DFT results

| compound | symmetry | case | method | volume [A^3/atom] | experimental value |
|---|---|---|---|---|---|
| aluminum antimonide AlSb | F-43m | -3% biaxial strain in the (001) plane | r²SCAN+rVV10 | 28.4 | unstrained AlSb (F-43m): volume = 28.86 Å³/atom (diffraction) |